{"formula": "CaB2TiO6", "sg": "R-3c", "case": "on the lattice of CaB2HfO6", "xc": "HSE06", "computed band-gap energy [eV]": 4.74}
{"formula": "AgCdSbO4", "sg": "I-4", "xc": "TM", "remark": "doubtful: the gap is so narrow that the bands may be crossed or inverted", "computed band-gap energy [eV]": 0.02}
{"formula": "TiGe2O6", "sg": "P-31m", "xc": "rigid-ion Morse (force field)", "C44 [GPa]": 120.1, "Poisson's ratio (Voigt–Reuss–Hill average)": 0.271, "polycrystalline longitudinal sound velocity [km/s]": 8.740, "transverse wave speed cT in a polycrystalline solid [km/s]": 4.902, "θD from elastic constants [K]": 759.2}
{"formula": "cubic Pb3CaF8", "sg": "Pm-3m, No. 221", "xc": "rSCAN", "average electron effective mass [mₑ]": 1.89}
{"formula": "hexagonal NiNbAs", "sg": "P-62m, No. 189", "xc": "PBEsol", "bulk modulus B0 [GPa]": 206}
{"formula": "Sr2CuZnO4", "sg": "P4/mmm", "case": "-1% biaxial strain in the (001) plane", "xc": "PBEsol", "remark": "without LO-TO splitting", "highest Γ-point phonon frequency [cm-1]": 749}
{"formula": "trigonal Mn2SrP2", "sg": "P-3m1, No. 164", "case": "keeping the CaMn2P2 lattice", "xc": "HSE06", "remark": "doubtful: it relaxed to a cell whose proportions differ from the given one's by over 8%", "lowest optical phonon frequency at Γ (imaginary shown as negative) [cm-1]": 128.6}
{"formula": "tetragonal ZnSrSi3", "sg": "I4mm, No. 107", "xc": "OFR2", "average DOS within approximately ±0.2 eV of the Fermi level [states/eV per atom]": 0.292}
{"formula": "ZnTiO3", "sg": "Cmc21", "case": "+3% uniaxial strain along [010], other dimensions held", "xc": "r²SCAN", "strain energy [meV per atom]": 6.133, "applied uniaxial stress (σ > 0 for tension) [GPa]": 5.995}
{"formula": "tetragonal CuNa2SbS4", "sg": "I-42m, No. 121", "xc": "r²SCAN", "E_f [eV/atom]": -0.67}
{"formula": "orthorhombic Ag2O3 (silver sesquioxide)", "sg": "Fdd2, No. 43", "xc": "PBEsol", "bulk modulus B0 [GPa]": 92}
{"formula": "orthorhombic Ni2W", "sg": "Immm, No. 71", "xc": "HSE06", "atomic volume [Å^3/atom]": 12.0}
{"formula": "monoclinic MnHgCdMgO4", "sg": "Cm, No. 8", "case": "keeping the MgCdHgZnO4 lattice", "xc": "r²SCAN", "average DOS within approximately ±0.2 eV of the Fermi level [states/eV per atom]": 0.137, "near-EF spin polarization [%]": 57.07, "largest local magnetic moment (spin contribution) [Bohr magnetons]": 3.931}
{"formula": "RuSi", "sg": "Pnma", "case": "on the lattice of NiSi", "xc": "r²SCAN", "average nearest-neighbor distance [Å]": 2.315, "avg. NN distance at the Ru site (10 neighbors) [Å]": 2.478}
{"formula": "rhombohedral SrBaLiO6I", "sg": "R3, No. 146", "xc": "r²SCAN", "remark": "doubtful", "lowest optical phonon frequency at Γ (imaginary shown as negative) [cm-1]": 49.07, "direction-averaged optical dielectric constant": 3.454, "n∞ (orientational average)": 1.859}
{"formula": "hexagonal ZnZr5", "sg": "P-62m, No. 189", "case": "[1-100], [11-20] shear strain component = +0.75%", "xc": "r²SCAN", "average nearest-neighbor distance [Å]": 3.047, "distance from zirconium to the closest atom in its first coordination shell [Å]": 2.975, "longest Zr bond length in the first coordination shell [Å]": 3.240}
{"formula": "orthorhombic SrP", "sg": "Immm, No. 71", "xc": "vdW-DF3-opt2", "remark": "without LO-TO splitting", "highest Γ-point phonon frequency [cm-1]": 415}
{"formula": "tetragonal SnGaAgS4", "sg": "I-4, No. 82", "xc": "HSE06", "computed band-gap energy [eV]": 2.60}
{"formula": "orthorhombic CuSrO2", "case": "(010) in-plane biaxial strain of -1%", "xc": "HSE06", "remark": "doubtful: a missing or small moment may come from starting with too little spin, or none", "computed band-gap energy [eV]": 0.00, "lab value": "CuSrO2 (Cmcm): optical gap = 1.42 eV (roughly, for light polarised along the Cu–O chains, at 300 K, by optical absorption and photoreflectance, on a single crystal)"}
{"formula": "tetragonal PdPt3", "sg": "I4/mmm, No. 139", "xc": "r²SCAN", "lattice parameter along the a axis [Å]": 3.938, "c-axis length [Å]": 7.819, "mass density [g cm⁻³]": 18.94, "average nearest-neighbor distance [Å]": 2.775}
{"formula": "trigonal PtLaI", "sg": "P-3m1, No. 164", "case": "(0001) in-plane biaxial strain of +0.75%", "xc": "HSE06+D3", "computed lowest direct bandgap [eV]": 1.541, "strain energy [meV per atom]": 0.693, "half-trace of the in-plane stress tensor (compression negative) [GPa]": 0.493}
{"formula": "rhombohedral PbGe4S2Se3", "sg": "R3m, No. 160", "xc": "r²SCAN", "atomic volume [Å^3/atom]": 23.7}
{"formula": "monoclinic Ca3AsF3", "sg": "P21/m, No. 11", "xc": "GAM", "average electron effective mass [mₑ]": 0.43}
{"formula": "AgCuZnSiSe4", "sg": "I-4", "xc": "HSE03+SOC", "average electron effective mass [mₑ]": 0.14}
{"formula": "InPbI2Br", "sg": "Cm", "xc": "PET-MAD-S 1.6 (machine-learned potential)", "remark": "without LO-TO splitting", "highest Γ-point phonon frequency [cm-1]": 130}
{"formula": "orthorhombic MoMg2O5", "sg": "Cmcm, No. 63", "xc": "LDA", "computed lowest direct bandgap [eV]": 2.074}
{"formula": "Sr3Fe2O5", "sg": "Immm", "xc": "PBEsol", "remark": "doubtful", "atomic volume [Å^3/atom]": 13.4}
{"formula": "half-Heusler PtHfGe", "sg": "F-43m, No. 216", "case": "at p = 10 GPa", "xc": "SCAN", "atomic volume [Å^3/atom]": 17.8}
{"formula": "tetragonal Pd4Mn4Ge", "sg": "I4/mmm, No. 139", "case": "keeping the Ag4Pd4Ge lattice", "xc": "r²SCAN+rVV10", "average DOS within approximately ±0.2 eV of the Fermi level [states/eV per atom]": 0.460, "near-EF spin polarization [%]": -26.94, "largest local magnetic moment (spin contribution) [Bohr magnetons]": 4.212}
{"formula": "tetragonal PoGa2Te4", "sg": "I4/m, No. 87", "xc": "r²SCAN+D3(BJ)", "average electron effective mass [mₑ]": 0.20}
{"formula": "Ca2BeN2", "sg": "I4/mmm", "case": "on the lattice of Sr2BeN2", "xc": "r²SCAN", "lowest optical phonon frequency at Γ (imaginary shown as negative) [cm-1]": 98.25}
{"formula": "tetragonal Mg2SiO4 (dimagnesium silicate)", "sg": "I-42d, No. 122", "xc": "r²SCAN+D3(BJ)-ATM", "computed band-gap energy [eV]": 5.53, "lab value": "Mg2SiO4 (forsterite, Pnma): band gap = 8.8 eV"}